Computed values

- Zr2NbO6 (space group P-3m1): DFT (PBE) crystal density 6.325 g/cc, average nearest-neighbor distance 2.177 angstrom, cell parameter a 3.582 angstrom, lattice parameter c 8.775 angstrom, average of the 8 shortest interatomic distances from the Nb site 2.169 angstrom
- Ni₂CaAs₂ (space group I4/mmm, tetragonal): DFT (PBEsol) crystal density 6.356 g/cc, average nearest-neighbor distance 2.493 angstrom, cell parameter a 4.036 angstrom, lattice parameter c 9.856 angstrom, average of the 5 shortest interatomic distances from the As site 2.384 angstrom [expt.: a = 4.055, c = 9.921 Å (collapsed-tetragonal ThCr2Si2-type, single crystal, 300 K, single-crystal XRD)]